Computed values

compound  space group  case  method  result  expt.
InClBr₂  C2  ultrathin sheet, 1 ML  rVV10  ionization energy 7.49 eV  -
UCo  I2₁3  -  PBEsol  volume 15.0 Å³ per atom  volume = 16.05 Å³/atom (diffraction)
NbIr₈  I4/mmm  neutral Ir vacancy defect (next to 11 Ir and 1 Nb), 27-atom host supercell, Nb-rich regime  PET-OMat-S (machine-learned potential)  formation energy 2.05 eV  -
Fe₆Ga₂B  P31m  Sn substitutional on Ga, sublattice concentration 1/6  HSE06  density of states within about 0.4 eV of the Fermi level 0.323 states/eV per atom; spin polarisation near the Fermi level -27.51 %; net spin moment of the cell 48.02 μB; largest spin moment on one atom 2.990 μB  -